Computed values

compound & space group & system & theory & remark & V/N [Å^3/atom] & expt. \\
\hline
RuHf$_{2}$ & P-3m1 & - & DFT-HSE06 & - & 18.4 & - \\
ordered Cs$_{0.5}$Rb$_{0.5}$LiZnO$_{2}$ & C222 & +1% uniaxial strain along [001] & MACE-MPA-0 (machine-learned potential) & - & 15.5 & - \\
Sc2Zn & I4/mmm & - & DFT (LDA) & - & 19.3 & - \\
Hf$_{2}$N$_{2}$S & I4/mmm & - & DFT-HSE06 & - & 20.0 & - \\
ZnLa$_{2}$Ca & P4/mmm & +0.8% biaxial strain in the (100) plane & PBEsol+D3(BJ) & - & 28.9 & - \\
SrYPt2Ga2 & P-3m1 & - & DFT-r2SCAN & - & 22.0 & - \\
thortveitite-type dimagnesium diphosphate & - & - & SCAN+rVV10 & - & 10.4 & volume 10.69 Å³/atom (diffraction) \\
Fe$_{3}$YLa$_{2}$Si$_{6}$ & C2/m & - & DFT-HSE06 & - & 17.2 & - \\
AlInO$_{3}$ & R3c & - & DFT-r2SCAN & - & 10.2 & - \\
ordered Na$_{0.5}$Li$_{1.5}$BeTe$_{2}$ & Cm & - & optPBE-vdW & - & 23.5 & - \\
IrNb & P2/m & - & HISS & - & 15.6 & IrNb (P4/mmm): volume 15.65 Å³/atom (diffraction) \\
MoTaC$_{2}$ & P-6 & - & DFT-PBEsol & - & 11.3 & - \\
ordered Ba$_{2}$Zn$_{0.5}$Cd$_{0.5}$ & Cmmm & - & vdW-DF3-opt1 & - & 41.7 & - \\
niobium diphosphide (NbP$_{2}$) & C2/m & - & DFT-PBEsol & - & 15.6 & - \\
WMoSiGe3 & Cm & - & DFT (LDA) & - & 14.2 & - \\
silicon(IV) fluoride (SiF$_{4}$) & I-43m & - & HSE06+D3 & doubtful: two programs disagree under rVV10 & 16.0 & volume 15.83 Å³/atom (diffraction) \\
CdAg$_{2}$SiSSe$_{3}$ & Cm & - & DFT (LDA) & - & 23.5 & - \\
SnPtLa & P-6m2 & - & PET-MAD-S 1.6 (machine-learned potential) & - & 25.4 & SnPtLa (Pnma): volume 23.63 Å³/atom (diffraction) \\
InAg$_{5}$ & C2/m & - & DFT-PBEsol & - & 17.4 & - \\
NiFeZrSi$_{2}$ & I-4m2 & - & DFT-HSE06 & - & 13.3 & - \\
Zr4C2TeSe & P-6m2 & - & MACE-MPA-0 (machine-learned potential) & - & 17.4 & - \\
Pd$_{2}$TiSb & P4/mmm & - & DFT-PBEsol & - & 16.3 & - \\
zinc-blende CdTe & F-43m & - & r²SCAN+D4 & - & 34.8 & volume 34.01 Å³/atom (diffraction) \\
SnSi2Ge2 & Cm & at 1.5 GPa & rev-vdW-DF2 & - & 24.2 & - \\
Y$_{4}$Ge$_{2}$N & I4/mmm & - & r²SCAN+SOC & - & 22.8 & - \\
Bi$_{2}$In$_{2}$NiAg & F222 & - & rev-vdW-DF2 & - & 22.8 & - \\
Pb4Zn2S3Se3 & P3m1 & - & DFT (LDA) & - & 28.2 & - \\
Ra2Mg4Se5S & C2 & - & DFT-r2SCAN & - & 26.7 & - \\
ordered HfSe$_{2}$Br$_{0.5}$Cl$_{1.5}$ & P1 & - & HSE06+D3(BJ) & - & 24.5 & - \\
Pt$_{3}$MgO$_{8}$ & R-3m & - & HSE06+D3(BJ) & - & 11.4 & - \\
KAgC2 & P4/mmm & - & OFR2 & - & 23.2 & - \\
CsHSe & P2$_{1}$/m & - & SG4 & - & 33.3 & - \\